Calculated properties

At the r2SCAN meta-GGA level, Ba2MgUO6 [Fm-3m] ((111) in-plane biaxial strain of +3%) shows a static relative permittivity of 23.
According to GGA-PBEsol, RbAlF4 (rubidium tetrafluoroaluminate) [P4/mbm] has a static relative permittivity of 7.
At the GGA-PBEsol level, NaNCO [R3m] (under 12 GPa pressure) shows a static relative permittivity of 4.
At the GGA-PBEsol level, KSnBi [P63mc] (remark: doubtful) shows a static relative permittivity of 19.
According to GGA-PBEsol, CsSrH3 [Pm-3m] has a static relative permittivity of 18.
According to GGA-PBEsol, HfSn3O8 [Cmmm] (-0.75% biaxial strain in the (100) plane) has a static relative permittivity of 14.
At the GGA-PBEsol level, Ga2Al4AsP5 [P3m1] shows a static relative permittivity of 11.
At the GGA-PBEsol level, MgPb2ZnTe4 [Pmm2] (remark: doubtful) shows a static relative permittivity of 13.
According to GGA-PBEsol, smithsonite (zinc carbonate) has a static relative permittivity of 10. Experiment gives ZnCO3 (R-3c) a static permittivity of 9.58 (powder, coaxial line at 900 MHz).
According to GGA-PBEsol, LiGeBiSe3 [P3m1] (remark: doubtful) has a static relative permittivity of 91.
According to r2SCAN meta-GGA, ordered Mg0.5Zn0.5Se [R3m] has a static relative permittivity of 8.
According to GGA-PBEsol, NaBa2O6At [Fm-3m] (remark: doubtful) has a static relative permittivity of 19.
At the GGA-PBEsol level, Ti2Au2AlGa [P-4m2] (remark: doubtful) shows a static relative permittivity of 29.
At the GGA-PBEsol level, CsUO3Br [P21/m] (uniaxial strain ε = +1% along [010]) shows a static relative permittivity of 11.
According to GGA-PBEsol, LiScBi2O6 [R3] (remark: doubtful) has a static relative permittivity of 24.
According to GGA-PBEsol, TiCoP [F-43m] has a static relative permittivity of 28.